ordered Mg0.5Cd0.5Te (Pmc21, #26)
functional: HSE12s
calculated VBM–CBM gap: 2.42 eV

Au3Cu2 (C2/m), (001) surface, 8.9 Å film
functional: HSE03+SOC
calculated VBM–CBM gap: 0.00 eV

Ir4P3N5 (P1, #1)
functional: TPSS
calculated VBM–CBM gap: 0.35 eV

Ta2Nb (P-3m1, #164), (10-10) surface, 8.0 Å thick
functional: r2SCAN meta-GGA
calculated VBM–CBM gap: 0.00 eV

IrCu (Fddd)
functional: HSE06 hybrid DFT
calculated VBM–CBM gap: 0.00 eV

Pt7Ag4 (C2/m, #12)
functional: r2SCAN+SOC
calculated VBM–CBM gap: 0.00 eV

Pd7GaAs2 (I4/mmm, #139), (100) surface, 3.9 Å thick
functional: r2SCAN+SOC
calculated VBM–CBM gap: 0.00 eV

KSn2S4 (Cm)
functional: LC-ωPBE
calculated VBM–CBM gap: 7.57 eV

ordered Zr0.5Ti0.5O2 (P4/nbm, #125)
functional: HSE06 hybrid DFT
calculated VBM–CBM gap: 4.58 eV
experimental value: Zr0.5Ti0.5O2 (alloy, Pbcn): band gap = 3.65 eV (diffuse reflectance at room temperature)

Y2GaTe (Cmcm, #63)
functional: HSE06 hybrid DFT
calculated VBM–CBM gap: 0.00 eV

Zr3Au2In (P4/mmm), (101) surface, 12.0 Å film
functional: HSE06 hybrid DFT
calculated VBM–CBM gap: 0.00 eV

Tl2S2Te (Cmc21, #36), (110) surface, 11.9 Å thick
functional: HSE06 hybrid DFT
calculated VBM–CBM gap: 1.79 eV

Zr3TaSe8 (R-3m), sheet, 2 layers
functional: HISS
calculated VBM–CBM gap: 0.00 eV

Ag3Cu2 (I4/mmm, #139), (110) surface, 7.9 Å thick
functional: r2SCAN+D4
calculated VBM–CBM gap: 0.00 eV

ZrMoSi (Pnma, #62), (001) surface, 16.3 Å thick
functional: HSE06 hybrid DFT
calculated VBM–CBM gap: 0.00 eV

barium platinate (C2/m, #12)
functional: HSE06 hybrid DFT
calculated VBM–CBM gap: 3.50 eV

HfSbSe4 (C2/m), sheet, 4 layers
functional: HSE06+D3(BJ)
calculated VBM–CBM gap: 0.00 eV

TiV6Mn2 (C2/m), (100) surface, 8.8 Å film
functional: HSE06 hybrid DFT
calculated VBM–CBM gap: 0.00 eV

LiNbOsSn (F-43m), (110) surface, 8.9 Å film
functional: HSE06 hybrid DFT
calculated VBM–CBM gap: 0.00 eV

CoIn2 (Fddd, #70), (100) surface, 7.7 Å thick
functional: HISS
calculated VBM–CBM gap: 0.00 eV

NiCu2Al (R3m, #160), (11-20) surface, 6.5 Å thick
functional: HSE06 hybrid DFT
calculated VBM–CBM gap: 0.00 eV

LaRh2P2 (P4/nmm, #129), (100) surface, 12.5 Å thick
functional: HISS
calculated VBM–CBM gap: 0.00 eV

ordered In0.6Ga0.2Al0.2As0.6Sb0.4 (Cm, #8)
functional: HSE06 hybrid DFT
calculated VBM–CBM gap: 0.00 eV

SrIrBN (P4/nmm, #129), (100) surface, 9.4 Å thick
functional: HSE12
calculated VBM–CBM gap: 0.00 eV